According to r2SCAN+SOC, the (001) face of Hf5C4N [I4/m] (film thickness 6.9 Å) has an average DOS within approximately ±0.2 eV of the Fermi level of 0.163 states/eV per atom.
At the PET-MAD-S 1.6+D3(BJ) (machine-learned potential) level, In4PAs3 [Pmn2_1] shows a mean atomic volume of 27.3 Å³/atom.
According to DFT-r2SCAN, Fe5Co2Ni5 [C2/m] has an average DOS within approximately ±0.4 eV of the Fermi level of 0.653 states/eV per atom, a spin polarisation of the electronic states near the Fermi level of -60.82 % and a highest spin magnetic moment among all atomic sites of 2.931 μB.
At the DFT-HSE06 level, In replacing Pb (In_Pb) (site 1 of 2) in Pb3O4 [Pbam] (1 in every 12 substituted) (remark: doubtful: it includes the strain energy of another functional's geometry) shows a substitution energy of -0.44 eV.
At the r2SCAN+D3(BJ)-ATM level, the (110) face of TiAu3Zn2 [P4/mmm] (film thickness 4.3 Å) shows an average DOS within approximately ±0.2 eV of the Fermi level of 0.502 states/eV per atom, a spin polarisation of the electronic states near the Fermi level of 8.37 % and a highest spin magnetic moment among all atomic sites of 1.226 μB.
According to DFT-HSE06, a neutral Mg vacancy defect (Vac_Mg) in MgHgSeTe [Pmm2] (32-atom supercell, referenced to the pure elements) (remark: doubtful: it includes the strain energy of another functional's geometry) has a formation enthalpy of 4.74 eV.
According to DFT-HSE06, the (010) face of La2STe2 [Cmc2_1] (film thickness 8.8 Å) has a theoretical E_gap of 2.08 eV.
At the N12 level, the (001) face of Cd4HgO5 [I4/m] (film thickness 7.1 Å) (remark: doubtful: the average over energy may be far from the value at the Fermi level itself, and can even change the other way) shows an average DOS within approximately ±0.2 eV of the Fermi level of 0.268 states/eV per atom.
According to MS-PBEl, the (010) face of InSn3Bi [P2_1/m] (film thickness 6.0 Å) has a work function φ of 3.82 eV.
At the r2SCAN+rVV10 level, a neutral Pt-on-Al antisite in SrPtAl2 [R-3m] (32-atom cell) shows an average DOS within approximately ±0.4 eV of the Fermi level of 0.482 states/eV per atom.
According to r2SCAN+SOC, Pb replacing Mg (Pb_Mg) in MgZr2In [P4/mmm] (1 in every 8 substituted) has an average DOS within approximately ±0.4 eV of the Fermi level of 0.757 states/eV per atom.
According to HSE12, MgGa2GeN4 [I-42m] has a theoretical minimum direct band gap of 3.839 eV.
At the DFT-PBEsol level, ScSbO4 [P2_1/c] shows a bulk elastic modulus of 184 GPa.
According to v2-sregTM, the (100) face of Pt2Au [I4/mmm] (film thickness 7.0 Å) has a theoretical E_gap of 0.00 eV.
According to DFT (LDA), Sb replacing S (Sb_S) (site 2 of 2) in CsScS2 [R3m] (1 in every 14 substituted) has a theoretical largest eigenvalue gap in the neighborhood of the Fermi level of 0.842 eV and a theoretical occupied-unoccupied gap of 0.000 eV.
According to PET-MAD-S 1.6 (machine-learned potential), the (110) face of BaScAuS3 [Cmcm] (film thickness 11.3 Å) has a surface energy γ of 0.49 J m-2.
According to r2SCAN+rVV10, Sb replacing Se (Sb_Se) in Zn4S2SeTe [I-4] (1 in every 5 substituted) has a substitution energy of 2.59 eV.
According to rVV10, Zr2SnPt3Se6Te6 [Cm] has a theoretical E_gap of 0.00 eV.
At the DFT-PBEsol level, the (100) face of YCu2Zn [Pnma] (film thickness 6.8 Å) shows a surface energy γ of 1.54 J m-2.
At the DFT-HSE06 level, the (100) surface of Mg2Ag2In [P4/mbm] (3.8 Å film) (remark: doubtful: it includes the strain energy of another functional's geometry) shows a surface energy γ of 0.80 J m-2.
At the vdW-DF-cx level, Cr replacing In (Cr_In) in orthorhombic InS (1 in every 16 substituted) shows a total spin magnetic moment of the cell of 3 μB and a highest spin magnetic moment among all atomic sites of 2.769 μB.
At the DFT-r2SCAN level, the (110) surface of CrMn2Si [Fm-3m] (3.9 Å film) (remark: doubtful) shows a work function φ of 4.70 eV.
According to PET-MAD-S 1.6 (machine-learned potential), Sc3Pd2In3 [P-62m] has a bulk elastic modulus of 78 GPa.
According to DFT (LDA), a neutral Cu interstitial (Cu_i) in NaAgV2O4F4 [P2/c] (calculated in a cell of 48 atoms) has a theoretical largest eigenvalue gap in the neighborhood of the Fermi level of 1.099 eV and a theoretical occupied-unoccupied gap of 0.047 eV.
At the DFT-HSE06 level, the (10-10) face of Sr2Au3Al6 [P-62m] (film thickness 13.7 Å) shows a theoretical E_gap of 0.00 eV.
According to DFT-PBEsol, the (010) face of Cs2BaSn2S4 [C2/m] (film thickness 6.2 Å) has an ionization potential (IP) of 4.25 eV.
According to DFT-r2SCAN, the (010) face of Mg5VO6 [C2/m] (film thickness 13.4 Å) has a work function φ of 3.29 eV.
At the PBE0 level, a neutral O vacancy defect (Vac_O) (site 2 of 3) in KNaGeO3 [Pna2_1] (calculated in a cell of 48 atoms) shows a theoretical largest eigenvalue gap in the neighborhood of the Fermi level of 4.491 eV and a theoretical occupied-unoccupied gap of 4.491 eV.
At the HISS+SOC level, the (100) face of BaCaSi [Pnma] (film thickness 12.7 Å) shows an electron affinity of 3.71 eV.
According to DFT-r2SCAN, a neutral Ag vacancy defect (Vac_Ag) (site 2 of 2) in Pd5Ag4Zn [P4/mmm] (calculated in a cell of 40 atoms) has a mean radial displacement of the defect's first coordination shell (positive outward) of -0.039 angstrom and a displacement d_max of the most displaced host atom of 0.079 angstrom.
At the rigid-ion Morse (force field) level, α-quartz GeO2 shows a mean atomic volume of 16.6 Å³/atom. When it is measured, the volume is 13.54 Å³/atom (298 K, diffraction).
According to r2SCAN+rVV10, the (001) face of Zr6Ru5Pd [Immm] (film thickness 13.8 Å) has a work function φ of 4.19 eV.